Computed values

optB88-vdW predicts that the (11-20) surface plane of ordered Sc0.75In0.25N (R-3m) (4.9-Å-thick slab) (remark: doubtful: it includes the strain energy of another functional's geometry) has a surface energy of 2.8 J/m².

GGA-PBE predicts that calcium tin fluoride (CaSnF6) (R-3) has a lattice constant a of 5.893 Å and a lattice constant c of 14.82 Å.

PW91 gives the neutral As self-interstitial in scandium indium aluminum arsenide (ScInAlAs3) (P3m1) (24-atom supercell, elemental reference states) (remark: doubtful: it includes the strain energy of another functional's geometry) a formation energy of 2.3 eV.

LDA gives a film with its surfaces parallel to the (111) planes of Ag3Zn intermetallic (t ≈ 9 Å, outermost Ag atoms replaced with Pt) (remark: doubtful) a density of states within about 0.2 eV of the Fermi level of 0.362 states/eV per atom.

PET-OMat-S (machine-learned potential) predicts that the (0001) surface plane of hcp nickel (P63/mmc) (15.9-Å-thick slab) has a surface energy of 2.0 J/m². When Ni (Fm-3m) is measured, the mean surface energy is 2.28 J/m².

GGA-PBEsol predicts that vacancy-ordered double perovskite cesium hexabromotellurate has a mean electronic relative permittivity of 4.231, a long-wavelength refractive index (mean over directions) of 2.057 and a birefringence (extraordinary less ordinary index) of 0.000.

r²SCAN predicts that a 2D sheet of AsPTe3 (C2/m) (3L) has an electron affinity of 4.1 eV.

GGA-PBEsol gives lead(II) selenide (I4/mmm) (at a (001) biaxial strain of +1%) a lattice constant a of 4.407 Å and a lattice constant c of 6.075 Å.

revTPSS predicts that the (001) surface plane of γ-lithium aluminum oxide (6.3-Å-thick slab) (remark: doubtful: it includes the strain energy of another functional's geometry) has a surface energy of 1.6 J/m².

PET-MAD-S 1.6 (machine-learned potential) gives the (11-20) surface of In3AlN4 (P3m1) (5.1 Å film) a surface energy of 1.5 J/m².

TASK predicts that a neutral Ga antisite on the P site in gallium(III) phosphide (32 atoms per supercell) (remark: doubtful: the moment doesn't fit the electron count, so bands are partly filled on this k-mesh) has a net spin moment of the cell of 0.889 μB and a largest spin moment on one atom of 0.132 μB.

HSE06@PBE predicts that the (100) surface plane of lithium gallium sulfide (Pmn21) (9.5-Å-thick slab) has a computed band gap of 3.5 eV. In the lab, bulk LiGaS2 (Pna21) shows a band gap of 3.93 eV (300 K, optical absorption).

r²SCAN gives a 2D sheet of ordered W0.5Mo0.5Te2 (Pmmn) (2L) an electron affinity of 3.8 eV.

GGA-PBEsol predicts that a Ba dopant on a Sr site in Sr2NiTeO6 (I4/m) (substituted fraction x = 1/6) (remark: not the ground state) has a lattice constant a of 5.546 Å, a lattice constant c of 8.077 Å, a mean distance from the doped site to its 8 nearest neighbours of 2.728 Å and a change in volume per atom of 1.229 %.

LDA gives the (100) surface plane of PtNiGeSi (Pmn21) (3.5-Å-thick slab) (remark: doubtful: it includes the strain energy of another functional's geometry) a surface energy of 1.7 J/m².

GGA-PBEsol gives a Sn dopant on an In site in CuAu-ordered In0.5Ga0.5P (substituted fraction x = 1/8) a lattice constant a of 3.996 Å, a lattice constant c of 5.712 Å, a mean distance from the doped site to its 4 nearest neighbours of 2.541 Å and a change in volume per atom of 0.705 %.